{"compound": "orthorhombic silicon diphosphide", "space_group": "Pnma", "method": "r2SCAN+rVV10", "atomic volume [Å^3/atom]": 20.6, "experiment": "SiP2 (Pa-3): volume 15.28 Å³/atom (diffraction)"}
{"compound": "CeTiGe", "space_group": "P4/nmm", "method": "GGA-PBE", "atomic volume [Å^3/atom]": 22.0}
{"compound": "iron orthoniobate", "space_group": "F-43m", "method": "GGA-PBE", "atomic volume [Å^3/atom]": 26.2, "experiment": "FeNbO4 (P2/c): volume 10.82 Å³/atom (diffraction)"}
{"compound": "Rb2Bi2ZrSe6", "space_group": "P-31m", "method": "r2SCAN+rVV10", "atomic volume [Å^3/atom]": 32.1}